DFT results

Calculations on Cu3Se4Zr [P-43m, cubic] with r²SCAN yield a cell volume per atom of 23.2 Å³ per atom.

Calculations on Cl8H5N6O2P5 [P-1, triclinic] with r2SCAN+rVV10 yield a cell volume per atom of 17.6 Å³ per atom.

With r²SCAN, we obtain for CsF6HgIr [P312, trigonal] a cell volume per atom of 21.1 Å³ per atom.

With r²SCAN, we obtain for La3B2N3 [P2/m] a cell volume per atom of 15.8 Å³ per atom.

With r²SCAN, we obtain for Si4TaV [P2, monoclinic] a cell volume per atom of 13.5 Å³ per atom.

With r²SCAN, we obtain for F6Rb3Y [I4/mmm, tetragonal] a cell volume per atom of 23.5 Å³ per atom. In experiments on it, the volume is 20.16 Å³/atom (diffraction).

With r²SCAN, we obtain for CuMg6Pd [I4/mmm, tetragonal] a cell volume per atom of 18.8 Å³ per atom.

Calculations on AmFr2I6Na [Fm-3m, cubic] with r2SCAN+rVV10 yield a cell volume per atom of 45.9 Å³ per atom.